| crystal | symmetry | case | theory | remark | result | measured |
|---|---|---|---|---|---|---|
| NaTl | Fd-3m | +1% biaxial strain in the (110) plane | PBE | - | density of states within about 0.2 eV of the Fermi level 0.430 states/eV per atom; mean Fermi velocity 6.538 10⁵ m/s; energy relative to the unstrained cell 0.623 meV/atom; mean in-plane stress, positive in tension 0.353 GPa | - |
| trigonal Cd3S5SeZn3 | #156 | - | PBEsol | - | lattice constant a 3.977 Å; lattice constant c 19.68 Å; density 4.758 g/cm³; mean distance to the nearest neighbour 2.381 Å | - |
| cubic AuLi2Sn | #216 | - | r2SCAN | - | lowest optical phonon at the zone centre (negative if imaginary) 111.9 cm⁻¹ | - |
| rhombohedral B2BaO6Zr | #148 | (0001) in-plane biaxial strain of -3% | PBEsol | - | energy relative to the unstrained cell 13.75 meV/atom; mean in-plane stress, positive in tension -5.263 GPa | - |
| Cu3Sc2AlO6 | C2/m | - | mBJ | doubtful | mean electron mass 1.38 electron masses | - |
| tetragonal Hg2MgS2Se | #119 | - | PBEsol | - | elastic constant C33 62.26 GPa; elastic constant C44 22.79 GPa; Poisson's ratio (Hill average) 0.372; longitudinal speed of sound in a polycrystal 3.527 km/s; transverse speed of sound in a polycrystal 1.593 km/s; elastic Debye temperature 181.7 K | - |
| ordered Sn0.5Ge0.5S | - | two-dimensional structure | rev-vdW-DF2 | - | mean distance to the nearest neighbour 2.500 Å; height between the outermost atoms 8.265 Å; lattice constant a 3.863 Å; lattice constant b 4.314 Å; mean distance from the S site to its 3 nearest neighbours 2.573 Å | - |
| monoclinic ordered Sn0.0625Ge0.1875Si0.75 | #8 | - | PBEsol | - | volume 21.3 Å³ per atom | - |
| Sc4Al3N7 | R-3m | +1% biaxial strain in the (0001) plane | r2SCAN | - | hole mass (harmonic mean over directions) 0.450 m_e; energy relative to the unstrained cell 3.309 meV/atom; mean in-plane stress, positive in tension 5.501 GPa | - |
| NbVN2 | Pmm2 | - | SCAN | - | volume 9.8 Å³ per atom | - |
| trigonal ordered Zn0.5Hg0.5Te | #156 | - | PBEsol | - | energy of formation -0.24 eV per atom | - |
| tetragonal CaO6PbTi2 | #99 | [110] axis strained uniaxially by +1.5% | PBE | - | hole mass (harmonic mean over directions) 0.541 m_e; energy relative to the unstrained cell 1.199 meV/atom; uniaxial stress, positive in tension 1.915 GPa | - |
| beta-magnesium pyrophosphate | - | (001) in-plane biaxial strain of +0.8% | MACE-MPA-0 (machine-learned potential) | - | energy relative to the unstrained cell 0.792 meV/atom; mean in-plane stress, positive in tension 1.426 GPa | - |
| triclinic ordered Si2.25Ge0.75N4 | #1 | - | r2SCAN | - | theoretical band gap 4.56 eV | - |
| orthorhombic lead titanate | #38 | - | MACE-MPA-0 (machine-learned potential) | - | volume 13.1 Å³ per atom | PbTiO3 (P4mm): volume = 12.63 Å³/atom (diffraction) |
| trigonal Mo2W | #164 | - | SCAN | - | density of states within about 0.2 eV of the Fermi level 0.498 states/eV per atom; mean Fermi velocity 8.177 10⁵ m/s | - |